Calculated properties

Q: What does LAK give for WMnB8 (P2/m) (remark: doubtful: it includes the strain energy of another functional's geometry)?
A: The enthalpy of formation is -0.1 eV/atom.

Task: estimate the DFT (PBEsol) result for NiAuAg6In4 (Cm) (-2% biaxial strain in the (010) plane).
Answer: DOS near EF (about ±0.4 eV) 0.346 states/eV per atom, E_strained − E_unstrained 7.074 meV atom⁻¹ and half-trace of the in-plane stress tensor (compression negative) -3.357 GPa

Task: estimate the revPBE result for TiNbGa2 (Pmmm) (-2.25% biaxial strain in the (001) plane, other dimensions held).
Answer: DOS near EF (about ±0.2 eV) 0.452 states/eV per atom and average Fermi velocity 4.997 10⁵ m/s

Q: What does r2SCAN meta-GGA give for HfTaAlC (P-3m1) (P-3m1 order with 17% unlike pairs)?
A: The DOS near EF (about ±0.4 eV) is 0.295 states/eV per atom.

Task: estimate the r2SCAN meta-GGA result for BeS (P42/mnm).
Answer: calculated energy gap 3.8 eV
Measurements on BeS (F-43m) find a band gap of 5.5 eV.

Q: What does vdW-DF-cx+U give for ordered Zr0.25Ti0.75O2 (Cm)?
A: The calculated energy gap is 3.4 eV.

Task: estimate the PET-OMat-S (machine-learned potential) result for HfTaSi2 (P4/mmm).
Answer: bulk modulus B 136 GPa

Task: estimate the PW91 result for B2 TiCo (Pm-3m).
Answer: DOS near EF (about ±0.2 eV) 0.926 states/eV per atom, average Fermi velocity 3.410 10⁵ m/s, spin polarization ratio near the Fermi energy 39.82 % and maximum site-projected spin moment 0.938 μB

Q: What does DFT-LDA give for 4H-silicon carbide (+3.6% biaxial strain in the (0001) plane)?
A: The calculated Eg (direct) is 3.077 eV.
In experiments on unstrained SiC (3C, F-43m), the smallest direct gap is 6.0 eV (298 K).

Q: What does PET-OMat-S (machine-learned potential) give for Hf3N4 (Fd-3m)?
A: The bulk modulus B is 210 GPa.
Experimentally, Hf3N4 (phase not stated) has a bulk modulus of 227 GPa.

Q: What does DFT (PBEsol) give for MgAlSe2I (P2/m)?
A: The static dielectric constant κ is 16.

Task: estimate the r2SCAN meta-GGA result for a sheet of Mo2SSe3 (+4% uniaxial strain along a shortest lattice vector, other dimensions held) (remark: doubtful).
Answer: VBM depth below vacuum 5.5 eV

Q: What does PET-OMat-S (machine-learned potential) give for SnGeTe2 (R-3m) (+1.6% biaxial strain in the (0001) plane)?
A: The atomic volume is 30 Å3/atom.

Task: estimate the r2SCAN meta-GGA result for Ge11Si (Cm).
Answer: enthalpy of formation 0.0 eV/atom

Task: estimate the GFN1-xTB (tight binding) result for ruthenium metal (Im-3m).
Answer: atomic volume 15 Å3/atom
When Ru (P63/mmc) is measured, the volume is 13.55 Å³/atom (diffraction).

Task: estimate the HSE06@PBE result for HfSnO4 (Cmmm) (+1.2% uniaxial strain along [100]).
Answer: calculated energy gap 4.1 eV

Q: What does DFT (PBEsol) give for LiPd2Sn (Fm-3m)?
A: The enthalpy of formation is -0.7 eV/atom.

Q: What does DFT (PBEsol) give for selenium (Pmma) (-0.75% biaxial strain in the (010) plane) (remark: doubtful)?
A: The E_strained − E_unstrained is 1.242 meV atom⁻¹.

Task: estimate the HSEsol result for Sr2TiSnO6 (Fm-3m).
Answer: calculated Eg (direct) 4.796 eV

Q: What does GFN1-xTB (tight binding) give for ordered ZrS0.5Se1.5 (P-3m1) (P-3m1 order with 12% unlike pairs) (remark: doubtful: it relaxed to a cell whose proportions differ from the given one's by over 8%)?
A: The atomic volume is 24 Å3/atom.

Task: estimate the PET-MAD-S 1.6 (machine-learned potential) result for Ta4CN2 (I4/mmm).
Answer: wavenumber of the lowest-lying optical phonon at the Brillouin zone centre (negative if imaginary) 21.16 cm^-1

Q: What does r2SCAN meta-GGA give for Li2Mn3GaO8 (R-3m) (at 4 GPa)?
A: The DOS near EF (about ±0.4 eV) is 0.195 states/eV per atom, the spin polarization ratio near the Fermi energy is -77.26 % and the maximum site-projected spin moment is 2.551 μB.

Task: estimate the DFT (PBEsol) result for a sheet of CoFePBr (on the lattice of MnFePBr).
Answer: separation of the outermost nuclei along the surface normal 3.156 Å and mean distance d_avg of the 8 nearest atoms from the Co site 2.431 Å

Q: What does DFT (PBEsol) give for ordered KTa0.5Nb0.5O3 (Amm2) (remark: doubtful)?
A: The hole effective mass (harmonic mean over directions) is 1.501 m0.